Sn2GePb5 (Cmm2) | HSE06 | volume: 37.4 Å³/atom
Al (Fm-3m) | rSCAN | volume: 15.9 Å³/atom; vs lab value: volume = 16.60 Å³/atom (diffraction)
La3GeS2 (Immm) | BEEF-vdW | volume: 27.7 Å³/atom
Y6Ru4AgAu (I4/mmm) | WC | volume: 20.1 Å³/atom
Rh3Cu (P4/mmm) | PBEsol | volume: 13.1 Å³/atom
ScLaSe2 (R-3m) | PBEsol | volume: 23.2 Å³/atom
CuSi (Immm) | AM05 | volume: 13.7 Å³/atom
GaIn2Y2N5 (R-3m) | r2SCAN | volume: 12.7 Å³/atom
WMoRhPt (Pmmm) | LDA | volume: 14.4 Å³/atom
NbF4 (I4/mmm), -1% uniaxial strain along [100] | rVV10 | volume: 13.3 Å³/atom
ordered SrBr0.25Cl1.75 (Pm) | PBEsol | volume: 30.0 Å³/atom
tetragonal TiSrO3 | MACE-MPA-0 (machine-learned potential) | volume: 12.2 Å³/atom; vs lab value: volume = 11.84 Å³/atom (diffraction)